MgBr2 (P-3m1) by revPBE (remark: it relaxed far from the starting structure) → lattice constant a 3.939 Å, lattice constant c 8.610 Å; vs observed: a = 3.83, c = 6.27 Å (CdI2 type (C6))
α-Dy by r²SCAN → longitudinal speed of sound 3.13 km/s, transverse speed of sound 1.88 km/s, Debye temperature 194 K; vs observed: longitudinal speed of sound 2960 m/s (hcp, 293 K), transverse speed of sound 1.7 km/s, Debye temperature 186 K (low-temperature value)
CrF2 (P21/c) by revPBE → volume 15.4 Å³/atom; vs observed: volume 12.96 Å³/atom (diffraction)
Mg3Sb2 (P-3m1) by PBE0 → lattice constant a 4.567 Å, lattice constant c 7.214 Å; vs observed: a = 4.57, c = 7.22 Å
PbFeO(BO3) (Pnma) by vdW-DF2 (remark: in its own antiferromagnetic order) → net magnetic moment 0.00 μB/atom
wurtzstannite Cu2CdGeS4 by r²SCAN → calculated least direct gap 0.75 eV; vs observed: band gap 2.05 eV (orthorhombic wurtzite-like, quoted from earlier experiment)
ScNi (Pm-3m) by optB88-vdW → formation energy -0.58 eV/atom; vs observed: formation enthalpy -89.3 kJ/mol, or -0.463 eV per atom (give or take 0.024, by direct synthesis calorimetry)
Li2Mo2O5(SeO3)2 (Pmn21) by r²SCAN → formation energy -1.73 eV/atom
rock-salt RbF by HSE06 → formation energy -2.73 eV/atom; vs observed: formation enthalpy -2.847 eV/atom (298 K)
chlorargyrite (AgCl) by r2SCAN+D4 → bulk modulus 53 GPa; vs observed: bulk modulus 42 GPa (300 K, isothermal, from elastic constants)
Rb2CuVS4 (Fddd) by LAK → volume 27.1 Å³/atom; vs observed: volume 26.55 Å³/atom (293 K, diffraction)
C15 LaPt2 by HSE06+D3 → formation energy -1.23 eV/atom
B1 NaI by vdW-DF3-opt2 → elastic constant C33 38.3 GPa, elastic constant C44 7.6 GPa, elastic constant C66 7.6 GPa; vs observed: C44 7.37 GPa (single crystal, 293 K, ultrasonic)
β-MnS (F-43m) by revPBE+D3 (remark: D3 may have made this false) → volume 19.1 Å³/atom; vs observed: volume 21.95 Å³/atom (diffraction)
zinc-blende InP (F-43m) by revTPSS → lattice constant a 5.909 Å; vs observed: a = 5.869 Å (zincblende, table headed low temperature)
TbIG (Tb3Fe5O12) by r2SCAN+D3 → volume 11.8 Å³/atom; vs observed: volume 12.02 Å³/atom (diffraction)
Hf5Sn3 (P63/mcm) by PET-OMATPES (a learned potential that was trained on r2SCAN), at its own relaxed structure and not DFT's → volume 21.8 Å³/atom; vs observed: volume 21.79 Å³/atom (diffraction)
K2Au2SnS4 (P-1) by PBE0 (remark: it relaxed far from the starting structure) → calculated band gap 3.83 eV; vs observed: band gap 2.75 eV (triclinic)
ErPt3 (Pm-3m) by PBE → formation energy -1.04 eV/atom; vs observed: formation enthalpy -374.4 kJ/mol (powder, direct synthesis calorimetry)
Ba2GdInTe5 (Cmc21) by r²SCAN → calculated band gap 1.07 eV
HgSb4S8 (C2/c) by r²SCAN → formation energy -0.28 eV/atom
LaCu2 (P6/mmm) by r2SCAN0 → lattice constant a 4.344 Å, lattice constant c 3.856 Å; vs observed: a = 4.346, c = 3.82 Å (300 K, powder X-ray diffraction)
YAg (Pm-3m) by RPBE → formation energy -0.34 eV/atom; vs observed: formation enthalpy -53.6 kJ/mol
ZnMn2O4 (I41/amd) by r2SCANh → calculated band gap 2.38 eV; vs observed: band gap 1.7 eV (spinel, p-type)